Computed values

Compound, Symmetry, Case, Method, Remark, Result, lab value
SnSi5, P3m1, -, HSE06@PBE, -, computed min. direct gap 0.917 eV, -
FeRhNi2, F-43m, -, DFT-PBEsol, -, computed VBM–CBM gap 0.00 eV, -
Cu4BN2Cl, P4/mmm, -, HSEsol, -, computed min. direct gap 0.402 eV, -
cubic Laves phase LuAl2, -, +1.5% equibiaxial strain in (001), revPBE, -, mean density of states in a window of roughly ±0.2 eV centred on EF 0.577 states/eV per atom, -
RhCo, P-6m2, +2% equibiaxial strain in (0001), PET-OMat-S (machine-learned potential), without LO-TO splitting, top zone-centre optical mode 254 1/cm, -
anti-NiAs-type NbN, -, +1.6% equibiaxial strain in (0001), MACE-MPA-0 (machine-learned potential), without LO-TO splitting, top zone-centre optical mode 619 1/cm, -
ordered In0.5Ga0.5P0.5Sb0.5, R3m, [11-20] axis strained uniaxially by +1.5%, DFT-PBEsol, -, strain averaged over the two transverse directions -0.478 %, -
Fe7Pt8Ni, Cmmm, -, DFT-PBEsol, -, unit cell dimension a 10.75 angstrom; unit-cell parameter b 14.80 angstrom; unit-cell parameter c 2.683 angstrom; ρ_calc 15.65 g cm⁻³; average distance from each atom to its closest neighbor 2.646 angstrom, -
ordered PbS0.5Se0.5, Imma, -, HSE06@PBE, -, computed VBM–CBM gap 0.47 eV, "PbS0.5Se0.5 (alloy, Fm-3m): band gap = 0.33 eV (300 K)"
W2MoN3, R3, -0.8% equibiaxial strain in (0001), DFT-PBEsol, -, volume 11.4 Å³ per atom, -
RhCo3Si4, R3, -, MACE-MPA-0 (machine-learned potential), -, volume 11.4 Å³ per atom, -
BaSrPbZrO6, F-43m, -, DFT-PBEsol, -, volume 14.9 Å³ per atom, -
ordered Al0.5In0.5GaO3, P-3m1, -0.5% equibiaxial strain in (0001), DFT-PBEsol, doubtful, directionally averaged hole effective mass (harmonic mean) 1.605 m_e, -
ordered InP0.75As0.25, Cm, +1.5% equibiaxial strain in (001), GW (G0W0@PBE), -, computed VBM–CBM gap 0.64 eV, -
CuCrSnS4, Imma, -, DFT-PBEsol, -, maximum first-shell Cr–neighbour separation r_max 2.411 angstrom, -
cubic GaSb, -, -1.5% equibiaxial strain in (111), DFT-PBE, -, unit cell dimension a 6.167 angstrom; ρ_calc 5.424 g cm⁻³; average distance from each atom to its closest neighbor 2.665 angstrom; shortest Ga nearest-neighbour distance 2.665 angstrom; maximum first-shell Ga–neighbour separation r_max 2.687 angstrom; lattice strain Δd/d0 of the (111) planes 0.695 %, "unstrained GaSb (sphalerite, F-43m): density = 5.619 g/cm³; unstrained GaSb (zincblende, F-43m): a = 6.095 Å"
Li2PdP2O7, Imma, [100] axis strained uniaxially by +2.25%, DFT-PBE, -, unit cell dimension a 6.652 angstrom; unit-cell parameter b 13.14 angstrom; unit-cell parameter c 7.208 angstrom; ρ_calc 3.102 g cm⁻³; average distance from each atom to its closest neighbor 1.658 angstrom; shortest Li nearest-neighbour distance 1.984 angstrom, "Li2PdP2O7 (Imma): a = 7.495, b = 12.586, c = 5.812 Å (diffraction, on the paper's own axes)"
CoBr2, -, sheet, DFT-r2SCAN, -, E_vac − E_VBM 6.69 eV, -
t-HfO2, -, -, DFT-PBEsol, -, computed VBM–CBM gap 4.57 eV, "HfO2 (monoclinic, P21/c): band gap = 5.7 eV"
Zr3NbN4, P-6m2, -, DFT-r2SCAN, -, mean density of states in a window of roughly ±0.2 eV centred on EF 0.373 states/eV per atom, -
rock-salt InSe, Fm-3m, -, PBE+D3(BJ), without LO-TO splitting, top zone-centre optical mode 100 1/cm, "InSe (γ (3R), R3m): highest zone-centre phonon = 225 cm⁻¹ (single crystal, A1 nonpolar mode, Raman scattering)"
Ti6GaBSb, P-6, [0001] axis strained uniaxially by -1%, MACE-MPA-0 (machine-learned potential), -, E(ε) − E(0) 0.502 meV atom⁻¹; uniaxial tensile stress (negative in compression) -1.015 GPa, -
CoMn, R-3m, -, PET-OMat-S (machine-learned potential), -, ΔHf 0.06 eV/atom, -
calcite-type InBO3, R-3c, -1.5% biaxial strain in the (10-10) plane, DFT-r2SCAN, -, directionally averaged hole effective mass (harmonic mean) 1.474 m_e; E(ε) − E(0) 4.301 meV atom⁻¹; direction-averaged in-plane stress σip (positive for tension) -4.243 GPa, -
ordered Hf0.5Zr0.5GeO4, I-4, +1% equibiaxial strain in (100), MACE-MPA-0 (machine-learned potential), -, volume 10.8 Å³ per atom, -
Pb2SbVO6, Pmm2, [010] axis strained uniaxially by +1%, DFT-PBEsol, -, mean density of states in a window of roughly ±0.2 eV centred on EF 0.305 states/eV per atom; near-EF spin polarization 81.40 %; largest single-site spin moment (m_max) 1.139 μ_B; E(ε) − E(0) 0.642 meV atom⁻¹; uniaxial tensile stress (negative in compression) 1.659 GPa, -
monoclinic ZrO2, -, -1.5% equibiaxial strain in (010), DFT (LDA), -, computed VBM–CBM gap 3.71 eV, unstrained ZrO2 (P21/c): band gap = 5.3 eV
LiFeS2, C2/m, -, DFT-PBEsol, not the ground state; doubtful, mean density of states in a window of roughly ±0.4 eV centred on EF 0.736 states/eV per atom, -
Bi2S3, -, "atomically thin sheet, lattice parameters set to Bi2Se3 values", PBEsol+D3(BJ), -, E_vac − E_VBM 6.39 eV, -
Fe6CoPt, P4/mmm, -, DFT-PBEsol, -, magnetization M 2.26 μ_B/atom, -
α-Fe, -, "ε_biax = +3% in the (001) plane, all other strains zero", revTPSS, -, magnetization M 2.27 μ_B/atom, unstrained Fe (Im-3m): saturation moment per atom = 2.22 μB (magnetization)
Mg3Ag2P2S, P4/mmm, -, DFT-r2SCAN, -, ΔHf -0.56 eV/atom, -